{"formula": "Ag5FCl4", "sg": "I4/mmm", "xc": "DFT (PBEsol)", "cell volume per atom [A^3/atom]": 20.4}
{"formula": "PbHgSe2", "sg": "P3m1", "xc": "DFT (PBE)", "cell volume per atom [A^3/atom]": 35.4}
{"formula": "Li2TaPO6", "sg": "P4/m", "xc": "PET-OMat-S (machine-learned potential)", "cell volume per atom [A^3/atom]": 9.7}
{"formula": "Be2Zn2STe3", "sg": "Cm", "xc": "DFT (PBEsol)", "cell volume per atom [A^3/atom]": 22.6}
{"formula": "CoCuGe2", "sg": "Pmn21", "xc": "PET-OMat-S (machine-learned potential)", "cell volume per atom [A^3/atom]": 14.1}
{"formula": "Cu2TiO4", "sg": "Fd-3m", "case": "10 GPa", "xc": "DFT (r2SCAN)", "cell volume per atom [A^3/atom]": 10.0}
{"formula": "cubic ZnTe", "xc": "DFT (r2SCAN)", "cell volume per atom [A^3/atom]": 28.2, "measured": "volume 28.22 Å³/atom (diffraction)"}
{"formula": "MgZnO2", "sg": "C2", "xc": "DFT (PBEsol)", "cell volume per atom [A^3/atom]": 11.9}
{"formula": "Ir7Pt", "sg": "Cmmm", "case": "+1.2% biaxial strain in the (010) plane", "xc": "PET-OMAD-S (machine-learned potential)", "cell volume per atom [A^3/atom]": 14.4}
{"formula": "LuCuSn", "sg": "P63mc", "xc": "vdW-DF-C09", "cell volume per atom [A^3/atom]": 19.9}
{"formula": "CrSb2", "sg": "Pnn2", "case": "uniaxial strain ∥ [010]: -1.2%", "xc": "DFT (PBEsol)", "cell volume per atom [A^3/atom]": 21.8, "measured": "unstrained CrSb2 (Pnnm): volume 22.59 Å³/atom (diffraction)"}
{"formula": "SnGe2SiO8", "sg": "Pmmm", "case": "uniaxial strain ∥ [010]: +2%", "xc": "DFT (PBE)", "cell volume per atom [A^3/atom]": 10.2}
{"formula": "ScBiFe2O6", "sg": "P4/mmm", "xc": "PET-OMat-S (machine-learned potential)", "cell volume per atom [A^3/atom]": 11.7}
{"formula": "KCuAs", "sg": "P63/mmc", "xc": "DFT-LDA", "cell volume per atom [A^3/atom]": 23.0}
{"formula": "In3Al2P2Sb3", "sg": "Imm2", "xc": "DFT (PBE)", "cell volume per atom [A^3/atom]": 29.5}
{"formula": "SiSbAsO7", "sg": "P63", "case": "10 GPa", "xc": "DFT (PBE)", "cell volume per atom [A^3/atom]": 12.6}